- CdHgZn2Te4 in P-4m2: PET-OMAD-S (machine-learned potential) Voigt–Reuss–Hill shear modulus 17.19 GPa, isotropic Young's modulus in the Voigt–Reuss–Hill (VRH) scheme 45.57 GPa, elastic stiffness coefficient c11 70.67 GPa, elastic stiffness coefficient c12 22.15 GPa, elastic stiffness coefficient c13 37.27 GPa, elastic stiffness coefficient c33 58.13 GPa
- BaHfP2 in R-3m: r2SCAN mean atomic volume 24.5 Å³/atom
- SrLa2 in P-3m1: vdW-DF-C09 DOS within ~0.2 eV of EF 1.512 states/eV per atom, mean Fermi velocity ⟨vF⟩ 2.152 10⁵ m/s, Voigt–Reuss–Hill shear modulus 10.52 GPa, isotropic Young's modulus in the Voigt–Reuss–Hill (VRH) scheme 27.43 GPa, elastic stiffness coefficient c11 46.45 GPa, elastic stiffness coefficient c12 19.01 GPa
- ilmenite NiTiO3 in R-3: HSE06 (remark: not the ground state) calculated maximum bandgap in the neighbourhood of the Fermi energy 3.943 eV, calculated energy of the lowest unoccupied state relative to the highest occupied state 3.943 eV, max. atomic spin moment ms 1.713 μ_B; vs measured: ordered moment 2.25 μB (powder, for Ni, neutron diffraction)
- MgPt2Ga in P63/mmc, neutral antisite magnesium on the gallium sublattice, pure-element reservoirs, 32-atom supercell: PET-OMAD-S (machine-learned potential) defect formation energy 0.27 eV
- SrSiO3 in Pm-3m, Ir substituting for Si, 1 in 8: HSE06 calculated maximum bandgap in the neighbourhood of the Fermi energy 2.548 eV, total magnetic moment per cell 1 μ_B
- HfZrCSb in P-3m1, neutral Hf vacancy, 32-atom cell, from the pure elements: r2SCAN defect formation energy 3.63 eV
- Y6NiI10 in P-1, substitutional titanium on the yttrium site (site 1 of 3), 1 out of 12: r2SCAN unit cell dimension a 7.616 Å, cell length b 9.611 Å, lattice constant c 9.606 Å, mean separation between the doped site and its nearest neighbour (NN) 2.363 Å, ΔV_atom/V_atom -0.901 %
- YScRu3Ni in R3m: r2SCAN calculated density 8.418 g/cm³, average nearest-neighbor distance ⟨dNN⟩ 2.723 Å, average bond length from Sc to its 16 closest atoms 3.065 Å, average bond length from Y to its 16 closest atoms 3.066 Å
- HgP2 in Cm: r2SCAN (remark: doubtful) effective mass of electrons 0.26 m₀
- Cs4HBr3 in Cmmm, substitutional tellurium on the bromine site (site 1 of 2), 8.33% Te substitution: HSE06 calculated maximum bandgap in the neighbourhood of the Fermi energy 2.922 eV, calculated energy of the lowest unoccupied state relative to the highest occupied state 1.042 eV, total magnetic moment per cell 1 μ_B, max. atomic spin moment ms 0.823 μ_B
- HfZrAs2S2 in C2, substitutional phosphorus on the arsenic site, 1 out of 10: r2SCAN ΔE_sub -0.17 eV
- CuAl2O4 in I41/amd, substitutional sodium on the aluminum site, 1 out of 8: HSE06 DOS within ~0.4 eV of EF 0.078 states/eV per atom, spin polarisation in the vicinity of the Fermi level -95.34 %, total magnetic moment per cell 6 μ_B, max. atomic spin moment ms 0.944 μ_B
- In2Al2PSb3 in Pm, substitutional silicon on the antimony site (site 1 of 3), 1 out of 12: HSE06 (remark: doubtful) ΔE_sub 0.94 eV
- TaNb8(100) slab in I4/mmm, 4.9-Å-thick slab: LDA work function φ 3.42 eV
- CaZnSn(001) slab in Pnma, 11.9-Å-thick slab: r2SCAN E_surf 0.90 J/m2